stannite Cu2ZnGeS4, uniaxial strain ε = +2% along [001]
functional: r2SCAN
volume per atom: 18.6 Å³ per atom

Bi3SbSe2Te4 (Pm)
functional: r2SCAN+D3(BJ)
volume per atom: 32.5 Å³ per atom

SnSi7C3Ge5 (R3m)
functional: PBEsol
volume per atom: 17.6 Å³ per atom

chalcopyrite ZnGeAs2
functional: PBEsol
volume per atom: 22.4 Å³ per atom
experiment: volume 22.40 Å³/atom (diffraction)

Cd6HgS7 (#160)
functional: Stillinger-Weber (force field)
volume per atom: 24.9 Å³ per atom

Ge9Sn (I-4)
functional: PET-MAD-S 1.6 (machine-learned potential)
volume per atom: 24.1 Å³ per atom

TiVRh (#13)
functional: PET-OMAD-S (machine-learned potential)
volume per atom: 14.0 Å³ per atom

ScPbSe3 (#36)
functional: rev-vdW-DF2
volume per atom: 26.8 Å³ per atom

MoIn2SbO8 (#65)
functional: r2SCAN
volume per atom: 12.2 Å³ per atom

Co2FeNiS6 (R3), +1.5% uniaxial strain along [0001]
functional: PBEsol
volume per atom: 13.6 Å³ per atom

Zr6Co4AgAu (#139), uniaxial strain ε = +0.5% along [001]
functional: HSE06
volume per atom: 17.1 Å³ per atom

Mn4GeC2As (P-6m2)
functional: vdW-DF2
volume per atom: 12.2 Å³ per atom

VWGe4 (#12)
functional: PBEsol
volume per atom: 14.6 Å³ per atom

Sc6NiPt3Cu6 (#174)
functional: PET-OMAD-S (machine-learned potential)
volume per atom: 16.3 Å³ per atom

SnPdTe3Se (#156), (0001) plane strained biaxially by -0.75%
functional: PBEsol
volume per atom: 25.3 Å³ per atom

BaLa2MgS5 (#140), uniaxial strain ε = -1% along [110]
functional: PBEsol
volume per atom: 23.8 Å³ per atom

Co4Ga3Al (R-3m)
functional: MACE-MPA-0 (machine-learned potential)
volume per atom: 11.9 Å³ per atom

SrMoPO2 (#123), at 16 GPa
functional: MS-B86bl
volume per atom: 14.5 Å³ per atom

Cu2GeSeS2 (#9)
functional: SOGGA
volume per atom: 18.7 Å³ per atom

Sc4BSb2 (#139), (100) plane strained biaxially by -3%
functional: SevenNet-0 (machine-learned potential)
volume per atom: 20.9 Å³ per atom

Fe2Mn3Pt2Ni (Pmm2), -1.5% biaxial strain in the (001) plane
functional: PBEsol
volume per atom: 12.2 Å³ per atom

IrRhPt4Al8 (#10)
functional: PBEsol
volume per atom: 15.0 Å³ per atom

TaNb (#123)
functional: PET-OMat-S (machine-learned potential)
volume per atom: 18.3 Å³ per atom

gamma-MnS (P63mc), at 2 GPa
functional: BLYP
remark: not the ground state
volume per atom: 22.9 Å³ per atom
experiment: MnS (F-43m) at ambient pressure: volume 21.95 Å³/atom (diffraction)

LaTiO3 (#156)
functional: SevenNet-0 (machine-learned potential)
volume per atom: 13.3 Å³ per atom
experiment: LaTiO3 (Pm-3m): volume 12.05 Å³/atom (diffraction)

Sc2Te2ClBr (#8)
functional: r2SCAN+rVV10+SOC
volume per atom: 33.5 Å³ per atom

ScInN2 (#156)
functional: r2SCAN
volume per atom: 14.9 Å³ per atom

Co5Ni (#65), uniaxial strain ε = -0.8% along [100]
functional: SevenNet-0 (machine-learned potential)
volume per atom: 10.9 Å³ per atom

BaSrAu2Si2 (#187)
functional: PBEsol
volume per atom: 25.0 Å³ per atom

MgHf2Ni4Al (#164), (10-10) plane strained biaxially by +1%
functional: PBEsol
volume per atom: 14.5 Å³ per atom

Hf2FeIr2CoGa2 (#115)
functional: PBEsol
volume per atom: 14.4 Å³ per atom

ZrMnCoSn (#216)
functional: PBEsol
volume per atom: 14.8 Å³ per atom